Ba$_3$(AsO$_4$)$_2$ in R$\bar{3}$m, no. 166 by r²SCAN+rVV10 -> V/N 15.6 Å³ per atom [observed: volume 15.63 Å³/atom (diffraction)]
CuHgTe$_2$ in I$\bar{4}$2d, no. 122, neutral vacancy on the Hg sublattice (VHg), Hg-rich conditions by r²SCAN+rVV10 -> ΔE$_f$ 1.58 eV
Zr3Fe2Si3 in Cmcm by r2SCAN -> modulus of elasticity in shear 95 GPa, modulus of elasticity 234 GPa
HgCd4S5 in R3m, interstitial H by the study of a defect in DD-RSH-CAM (with r²SCAN+rVV10's lattice and size correction) -> formation energy of interstitial H⁺ with the Fermi level at the valence band maximum (DD-RSH-CAM, H$_2$ gas reference) -0.33 eV
Nd5Rh8Sn15 in Pm by r2SCAN -> heat of formation -0.72 eV atom⁻¹
Y$_2$AuSn in Amm2, no. 38 by derived from r²SCAN, and from the RPA on the lowest face (on RPBE's orbitals, with r²SCAN's relaxation) -> shear modulus × atomic spacing / surface energy (RPA) 11.8
Y$_4$TlS$_2$(023) slab in Cmcm, no. 63 by r²SCAN+rVV10 -> vacuum work function 3.22 eV
AgMg$_2$AlSe$_4$ in I$\bar{4}$2m, no. 121, start: HSE06 by G₀W₀@HSE06 (with r²SCAN's spin-orbit coupling added) -> minimum direct G0W0 band gap with spin-orbit coupling (HSE06 starting point) 3.67 eV, excess of the smallest direct quasiparticle bandgap over the fundamental one in one-shot GW from HSE06, with spin–orbit interaction 0.02 eV